First-principles data

Within HSE, monoclinic RbHgRu2O8 in C2/m, no. 12 is found to have a calculated VBM–CBM gap of 0.37 eV.

Within HSE, TlScTe2 in R-3m is found to have a calculated VBM–CBM gap of 0.51 eV.

monoclinic K2Cu3PdF12 in C2, no. 5 was studied in HSE, where its calculated VBM–CBM gap equals 3.17 eV.

Within HSE, orthorhombic BaAgPuS3 in Cmcm, no. 63 is found to have a calculated VBM–CBM gap of 1.63 eV.

Within HSE, orthorhombic BaVO3 in C2221, no. 20 is found to have a calculated VBM–CBM gap of 2.12 eV.

rhombohedral CsLaS2 in R-3m, no. 166 was studied in HSE, where its calculated VBM–CBM gap equals 3.32 eV.

Within r²SCAN, hexagonal Y3Au7Sn3 in P63/m, no. 176 is found to have a calculated VBM–CBM gap of 0.00 eV.

Within HSE, VO2(M2) in C2/m, no. 12 is found to have a calculated VBM–CBM gap of 1.87 eV. As measured, it has a band gap of 0.6 eV (give or take 0.1, in a phase that strain holds, at an unstated temperature, by infrared spectroscopy and ellipsometry, on a twinned crystal).